In the lab, SiO2 (P42/mnm) shows an optical gap of 8.75 eV (single crystal, 290 K, optical absorption threshold). According to HSE06, SiO2 [C2/m, monoclinic] has a computed minimum direct band gap of 8.48 eV.

According to PBEsol, the (10-12) face of Zr2Nb3Fe7 [P-3m1, trigonal] has a γ_surf of 2.75 J/m².

At the r2SCAN level, GeS3 [Pna21, orthorhombic] shows a total magnetic moment per atom of 0.00 μB/atom.

At the r2SCAN+U level, SrY2NiO5 [P212121, orthorhombic] shows an E_f of -3.01 eV atom⁻¹.

At the HSE06 level, HgMnS2 [I-42d, tetragonal] shows a computed bandgap of 2.05 eV.

According to r2SCAN, La2VAl3 [R-3m, rhombohedral] has a total magnetic moment per atom of 0.00 μB/atom.

According to r2SCAN, GaRuO4 [Cmmm, orthorhombic] has a calculated density of 6.24 g/cm^3, an energy relative to the most stable decomposition products of 22 meV atom⁻¹, a cohesion energy of 4.87 eV atom⁻¹ and a total density of states (TDOS) at E_F of 0.11 per eV per atom.

According to diffusion Monte Carlo on cohesion (with LDA's fixed nodes), CaBe2P2 [P-3m1, trigonal] has a diffusion Monte Carlo cohesive energy of 3.87 eV atom⁻¹.

According to r2SCAN+rVV10, GeS4 [C2/c] (no spin) has a V/N of 24.9 Å³ per atom.

At the r2SCAN level, CaSn8 [P-3m1, trigonal] shows a rigidity modulus of 23 GPa and a Young modulus of 58 GPa.

According to PBEsol+DMFT at 600 K, MnTh2N4 [I4/mmm] (double counting: following, bands: pbesol, kelvin: 600) has a magnetic-ion contribution to the states at the poorer edge of the DMFT gap (0 if there is no gap or a wide band sets it) of 0.00 %.

At the r2SCAN level, CoNi2Ge2 [P21/m, monoclinic] shows a calculated density of 8.53 g/cm^3, an energy relative to the most stable decomposition products of 22 meV atom⁻¹, a cohesion energy of 4.55 eV atom⁻¹ and a total density of states (TDOS) at E_F of 0.54 per eV per atom.

At the HSE06 level, Rb6As2TeSe3S4 [Cm, monoclinic] shows a computed bandgap of 2.42 eV.

According to r2SCAN+rVV10, InO [I4/mmm, tetragonal] has a total magnetic moment per atom of 0.00 μB/atom.

According to r2SCAN+rVV10, the (110) face of MgTe [Pm-3n, cubic] has a γ_surf of 0.28 J/m².

According to r2SCAN+rVV10, FeCN3H6S2 [P21/c, monoclinic] has a highest magnetic moment on any atom of 3.27 μ_B, a magnetisation μ_0M of 0.00 T and a magnetic energy difference ΔE = E_other − E_FM (lowest-energy other order) of -586 meV per magnetic atom.

According to r2SCAN+rVV10, Cu3Pd(P2O7)2 [P-1, triclinic] has a V/N of 11.7 Å³ per atom.

At the r2SCAN level, Fe4Ge3Si [R3] shows a rigidity modulus of 91 GPa and a Young modulus of 223 GPa.

According to r2SCAN+U, VOF [P21/c, monoclinic] has a highest magnetic moment on any atom of 1.56 μ_B, a magnetisation μ_0M of 0.00 T and a magnetic energy difference ΔE = E_other − E_FM (lowest-energy other order) of -11.4 meV per magnetic atom.

Measurements on Al2O3 (R-3c) find a bulk modulus of 250 GPa (ceramic, 293 K, 99.8% Al2O3, 0.2% MgO, 96% dense). At the a learned potential, Reuss's bound at 300 K, on a structure that the potential relaxed and DFT didn't level, alpha-Al2O3 [R-3c] shows a bulk modulus in the Reuss approximation at 300 K computed with a machine-learned force field of 254.2 GPa.

At the r2SCAN level, Fe4ZnAl5 [P4/m, tetragonal] shows an E_f of -0.18 eV atom⁻¹.

As measured, GdVO4 (I41/amd) has a bulk modulus of 114.6 GPa (powder, ultrasonic measurements). According to r2SCAN, GdVO4 [I41/amd] has a B_0 of 134 GPa.

According to r2SCAN, Ba2CuO2(BO3) [P21/m, monoclinic] has a calculated density of 5.16 g/cm^3, an energy relative to the most stable decomposition products of 45 meV atom⁻¹ and a cohesion energy of 5.52 eV atom⁻¹.

At the r2SCAN level, Fe2CoAl5 [P4/mmm, tetragonal] shows a rigidity modulus of 114 GPa and a Young modulus of 278 GPa.

At the r2SCAN+U+rVV10 level, Fe2O2(OH) [P1, triclinic] shows a highest magnetic moment on any atom of 3.99 μ_B, a magnetisation μ_0M of 0.00 T and a magnetic energy difference ΔE = E_other − E_FM (lowest-energy other order) of -101 meV per magnetic atom.

According to r2SCAN, the (10-1) face of VCrMn4Co6B6 [Pm, monoclinic] has a γ_surf of 3.22 J/m².

According to r2SCAN, Ca3FeO4 [Pmmm, orthorhombic] has an E_f of -2.72 eV atom⁻¹.

According to r2SCAN+rVV10, LaScSnO5 [P21/c, monoclinic] has a total magnetic moment per atom of 0.00 μB/atom.

At the r2SCAN+rVV10 level, Ti2OSe2 [P-1] shows a V/N of 17.6 Å³ per atom.

At the r2SCAN level, Hf4Fe7Co [P-3m1, trigonal] shows a highest magnetic moment on any atom of 2.61 μ_B, a magnetisation μ_0M of 0.98 T, an unsigned degree of spin polarisation at E_F of 19 % and a magnetic energy difference ΔE = E_other − E_FM (lowest-energy other order) of 69 meV per magnetic atom.

At the PBEsol level, Ti3BO [Pnma] shows a calculated density of 5.03 g/cm^3, an energy relative to the most stable decomposition products of 23 meV atom⁻¹ and a total density of states (TDOS) at E_F of 0.75 per eV per atom.

At the r2SCAN+rVV10 level, Zr2W3N6 [P63/mcm, hexagonal] shows a total magnetic moment per atom of 0.00 μB/atom.